HISS+SOC predicts that CaAu2In [Fm-3m, No. 225] has a calculated electronic band gap of 0.0 eV. optB86b-vdW predicts that Cs2Sn2PSb [P3m1, No. 156] has a calculated electronic band gap of 0.4 eV. HSE06 gives In2Ga2AsSbP2 [Pm, No. 6] a calculated electronic band gap of 0.7 eV. HSE06 predicts that Rb3WO3F3 [R3, No. 146] ([1-100]–[11-20] shear strain: +1.5%) has a calculated electronic band gap of 6.2 eV. TASK gives gadolinium orthogallate (GdGaO3) [R-3c, No. 167] a calculated electronic band gap of 5.5 eV. PBEsol gives LaAgInGa2 [C2, No. 5] a calculated electronic band gap of 0.0 eV. PBEsol gives Fe9ZnCd2 [Cmmm] (remark: doubtful) a calculated electronic band gap of 0.0 eV. HSE12s predicts that Pd3Nb2O8 [P-1, No. 2] has a calculated electronic band gap of 2.6 eV. HSE06 gives SrPbCu2O2Se2 [P3m1, No. 156] a calculated electronic band gap of 0.0 eV. TM gives Au4Cu [I4/mmm, No. 139] a calculated electronic band gap of 0.0 eV. r²SCAN predicts that A15 V3Ge ([001]–[110] shear strain: +2.4%) has a calculated electronic band gap of 0.0 eV. In the lab, unstrained V3Ge (Pm-3n) shows a band gap of 0 eV (a metal, no gap). HSE06 predicts that TiIr2Al [Fm-3m] has a calculated electronic band gap of 0.0 eV. HSE12s predicts that IrSi2 [Pnnm, No. 58] has a calculated electronic band gap of 0.0 eV. HSE06 gives ZrTaV4 [F-43m] a calculated electronic band gap of 0.0 eV. r²SCAN gives yttrium oxytelluride (Y2O2Te) [I4/mmm, No. 139] (P = 2.5 GPa) a calculated electronic band gap of 1.5 eV. HISS gives SrTiO3 [P21/m] (+3% uniaxial strain along [001], other dimensions held) a calculated electronic band gap of 6.5 eV. Measurements on unstrained SrTiO3 (perovskite) find a band gap of 3.2 eV (approximate value).